First-principles data

Formula	Symmetry	Case	Method	Volume per atom [Å3/atom]	lab value
Li₂Zn₂GaSb	Pm	-1.2% (001) biaxial strain	DFT-PBE	18	-
HfSn₂	P6₂22	+1.2% (0001) biaxial strain	DFT-PBE	24	-
TiTaO₄	Cmc2₁	-	SevenNet-0 (machine-learned potential)	13	-
K₂AgVSe₄	Fddd	-	SevenNet-0 (machine-learned potential)	31	volume = 28.67 Å³/atom (diffraction)
Mn₂IrCu	Pmmm	uniaxial strain ∥ [100]: -1.2%	DFT-PBE	13	-
ordered In₀.₂₅Ga₀.₇₅S	P3m1	-	r2SCAN+D3(BJ)	23	-
Sr₃P₄	Fdd2	-	DFT-r2SCAN	26	volume = 25.90 Å³/atom (diffraction)
TlTaS₃	Pnma	uniaxial strain ∥ [100]: +0.75%	PET-OMat-S (machine-learned potential)	25	unstrained TlTaS3 (Pnma): volume = 22.97 Å³/atom (diffraction)